In the lab, Fe (phase not stated) shows a work function of 4.68 eV (one particular crystal face). When the hcp Fe(0001) surface (9.6 Å film) is calculated with DFT (PBEsol) (remark: doubtful), the electron work function is 5.3 eV.
We ran DFT (PBEsol) on an Al atom occupying a Sn lattice site (Al(Sn)) (site 1 of 2) in HfSn2SiO8 (Cmm2) (1 in 8) and found that its energy of substitution is -1.6 eV.
Experiment gives bulk C (diamond, Fd-3m) a smallest direct gap of 7.02 eV (single crystal, 295 K, reflectance). When the (110) surface of C (Fd-3m) (15.1 Å film, hydrogen-capped) is calculated with HSE06@PBE, the calculated smallest direct gap is 2.705 eV.
We ran DFT (PBEsol) on the NiAs-type TiS(10-10) surface (5.5 Å film) and found that its electron work function is 4.0 eV.
We ran PBE+D3(BJ)+SOC on Ag and found that its D(E) averaged from about 0.4 eV below to about 0.4 eV above EF is 0.311 states/eV per atom.
When a Br atom occupying a Cl lattice site (Br(Cl)) (next to 1 Mg and 2 Zn) in a sheet of Mg2ZnCl6 (1 in 18) is calculated with HSE06@PBE, the ionization energy is 8.8 eV.
We ran MACE-MPA-0 (machine-learned potential) on Al4Sb3N (P-43m) and found that its V/N is 23 Å3/atom.
When HfZrTi2Ge4Si4 (C2) is calculated with DFT (PBE), the V/N is 16 Å3/atom.
Measurements on InN (P63mc) find an electron affinity of 5.8 eV (approximate value). When the InN(10-10) surface (12.4 Å film) is calculated with DFT (PBE), the conduction band minimum below the vacuum level is 4.9 eV.
When a sheet of PbSnS2 (Amm2) (1 layer) is calculated with r2SCAN+rVV10 (remark: doubtful), the conduction band minimum below the vacuum level is 2.4 eV.
We ran RPBE on a vanadium atom occupying a Sn lattice site in SnGe2O6 (C2/c) (1 in 4) and found that its total spin moment per cell is 1 μ_B and its maximum site-projected spin moment is 0.925 μ_B.
We ran SevenNet-0 (machine-learned potential) on a P atom occupying an O lattice site (P(O)) in IrO2 (P42/mnm) (1 in 16) and found that its energy of substitution is 3.4 eV.
When the (110) surface of L10 NiCu (P4/mmm) (14.0 Å film) is calculated with SevenNet-0 (machine-learned potential), the γ_surf is 1.7 J/m2.
We ran DFT (PBE) on neutral Se on the Pd site (Se(Pd)) in PtPdSe2S2 (P21/c) (24-atom cell, from the pure elements) (remark: doubtful: it includes the strain energy of another functional's geometry) and found that its ΔEf is 1.7 eV.
When the RhTe2(100) surface (Pnnm) (10.8 Å film) is calculated with DFT (PBE), the D(E) averaged from about 0.2 eV below to about 0.2 eV above EF is 0.800 states/eV per atom.
We ran DFT (PBEsol) on SrNdCrO4 (I4mm) and found that its lattice constant a is 3.807 Å, its unit-cell parameter c is 12.19 Å, its density ρ is 6.538 g cm⁻³, its average nearest-neighbor distance ⟨dNN⟩ is 2.064 Å and its average distance d_avg from Cr to the 6 nearest atoms is 1.941 Å.
Measurements on GaSe (R3m) find a band gap of 3.5 eV (film, doped, 1 layer, 77 K, Scanning tunnelling spectroscopy). We ran HSE06@PBE on a sheet of gamma-GaSe (R3m) (1 layer) and found that its calculated bandgap energy is 2.8 eV.
When a Bi atom occupying a Si lattice site (Bi(Si)) in WSiC2 (P63mc) (12.5% Bi) is calculated with DFT-LDA, the D(E) averaged from about 0.4 eV below to about 0.4 eV above EF is 0.354 states/eV per atom.
When ordered Sn0.25Si0.75O2 (P2/m) is calculated with rigid-ion Morse (force field), the V/N is 9 Å3/atom.
When CuAl5 (P2/m) is calculated with DFT-LDA, the shortest interatomic distance is 2.620 Å.
When an O atom occupying a F lattice site (O(F)) (1-fold site) in a sheet of VF4 (12.5% O) is calculated with DFT-LDA, the total spin moment per cell is 1 μ_B and the maximum site-projected spin moment is 0.780 μ_B.
We ran MS2 on the (11-20) surface of Si2GeSn (R3m) (4.1 Å film, hydrogen-capped) and found that its conduction band minimum below the vacuum level is 2.8 eV.
When PbSn2SSe2 (P-3m1) is calculated with PBE+SOC (remark: doubtful: the gap is so narrow that the bands may be inverted), the hole conductivity effective mass (directional harmonic mean) is 0.138 m_e.
When the Pt2Bi3Sb(0001) surface (R-3) (11.9 Å film) is calculated with DFT (PBEsol), the D(E) averaged from about 0.2 eV below to about 0.2 eV above EF is 0.613 states/eV per atom.
When HfO2 (phase not stated) is measured, the electron affinity is 2.7 eV. We ran PW91 on the (100) surface of anatase HfO2 (I41/amd) (8.0 Å film) and found that its conduction band minimum below the vacuum level is 2.3 eV.
We ran DFT (PBEsol) on ordered Na0.75Li0.25I (Pm-3m) and found that its calculated bandgap energy is 3.7 eV.
When a Hf atom occupying a W lattice site (Hf(W)) in WTiSi2 (P-6m2) (1 in 9) is calculated with r2SCAN meta-GGA (remark: doubtful: it includes the strain energy of another functional's geometry), the energy of substitution is -0.6 eV.
In experiments on Mg3As2 (phase not stated), the density is 3.148 g/cm³ (298 K, cubic). When Mg3As2 (C2/m) is calculated with DFT (PBE), the lattice constant a is 7.430 Å, the unit cell dimension b is 4.300 Å, the unit-cell parameter c is 6.763 Å, the density ρ is 3.424 g cm⁻³, the average nearest-neighbor distance ⟨dNN⟩ is 2.685 Å and the average distance d_avg from As to the 7 nearest atoms is 2.778 Å.
We ran DFT-LDA on the BeZnSTe(010) surface (Cm) (7.7 Å film) and found that its conduction band minimum below the vacuum level is 3.4 eV.
When the HfPtGe2(100) surface (Pmn21) (3.8 Å film) is calculated with DFT (PBEsol), the conduction band minimum below the vacuum level is 4.1 eV.
We ran PET-OMat-S (machine-learned potential) on a neutral vacant Pb site (Vac(Pb)) in PbSnSTe (R3m) (28-atom cell, from the pure elements) and found that its ΔEf is 1.0 eV.
When a Pb atom occupying an Al lattice site (Pb(Al)) in AlB2 (P6/mmm) (1 in 18) is calculated with LAK (remark: doubtful: it includes the strain energy of another functional's geometry), the energy of substitution is 6.1 eV.